At the Boltzmann equation in PET-MAD, on a structure that the potential relaxed and DFT didn't level, Tl₂Cu₂TiS₄ (C222, orthorhombic) (temperature: 300) shows a wave-like tunneling fraction of κL at 300 K from the Boltzmann transport equation with a machine learning potential of 22 %, a Γ_4ph/Γ_total of heat-carrying modes (300 K, BTE, ML potential) of 24 % and a phonon mean free path at which the normalized cumulative κL reaches 0.5 (BTE with an MLFF, T = 300 K) of 2.7 nm. According to r2SCAN+D4, L-antimony(III) oxyfluoride (Pnma, orthorhombic) has a volume of 18.3 Å3/atom. Measurements on it find a volume of 16.62 Å³/atom (diffraction). According to DFT (r2SCAN), A15 Ta₃Sn has a vF of 2.84 10⁵ m/s. According to DFT (r2SCAN), InTaS₂ (P6̄m2, hexagonal) has an electron-phonon resistivity at 300 K of 43.9 μΩ·cm. According to r2SCAN+rVV10, Ra2SbTe2F3 (Aem2) has a net magnetic moment μ of 0.00 μB per atom. According to DFT (r2SCAN), hexagonal CsMgCl3 (P63/mmc) has an optical dielectric constant of 2.61, a lowest optical phonon frequency ω_opt(Γ) of 35 cm^-1, a maximum zone-center phonon frequency with LO-TO splitting of 380 cm^-1 and an average polar-mode frequency ⟨ω⟩ of 57 cm^-1. According to r2SCAN+rVV10, Hf₂In₃CCl₂ (P3̄m1, trigonal) (wavelength: 633, thickness: 10) has a minimum plasma energy over polarizations of 0.33 eV, a middle principal plasma frequency normalised by the highest of 1, a reflectance R at λ = 633 nm of 75 %, a −ε1/ε2 at 633 nm of 1.44, a color coordinate L* of 89 and a CIELAB a* of 0.00. At the hybrid DFT (HSE06) level, indium(III) phosphate (I4₁/amd, tetragonal) shows a volume of 11.0 Å3/atom. Measurements on InPO4 (Cmcm) find a volume of 11.75 Å³/atom (diffraction).